DFT results

[r2SCAN meta-GGA] R-niobia: V/N = 14.0 Å^3/atom [expt.: volume 14.64 Å³/atom (diffraction)]
[HSE06 hybrid DFT] Ga2ZnS2Te2 [C2]: V/N = 26.2 Å^3/atom
[DFT-LDA] In2Ga2STe3 [P3m1]: V/N = 29.4 Å^3/atom
[HISS] CdBa4 [P-1]: V/N = 55.5 Å^3/atom
[r2SCAN meta-GGA] WMo3O12 [P1], (001)-plane biaxial strain: -1.5%: V/N = 12.9 Å^3/atom
[DFT (PBEsol)] Al2In4N3Sb3 [P3m1]: V/N = 22.2 Å^3/atom
[vdW-DF3-opt2] Ag2IrHf [P4/mmm]: V/N = 17.1 Å^3/atom
[r2SCAN meta-GGA] L12 CuPd3: V/N = 14.1 Å^3/atom
[TM] MnFeCaP2 [I-4m2]: V/N = 14.2 Å^3/atom
[HSEsol] Cu2Nb [I4/mmm]: V/N = 13.5 Å^3/atom
[HSE06 hybrid DFT] Si4GeC3 [P-43m]: V/N = 12.6 Å^3/atom
[r2SCAN meta-GGA] zinc-blende aluminium nitride, uniaxially strained by +3% along [001]: V/N = 10.5 Å^3/atom [expt.: unstrained AlN (P63mc): volume 10.43 Å³/atom (diffraction)]
[DFT (PBEsol)] NaSbSSe [R3m]: V/N = 24.2 Å^3/atom
[DFT-LDA] AlB2 [P6/mmm], +0.5% uniaxial strain along [0001]: V/N = 8.3 Å^3/atom
[BEEF-vdW] Zn2ZrSc [Amm2]: V/N = 19.3 Å^3/atom
[rSCAN] WTi2C2Si [P63mc]: V/N = 11.8 Å^3/atom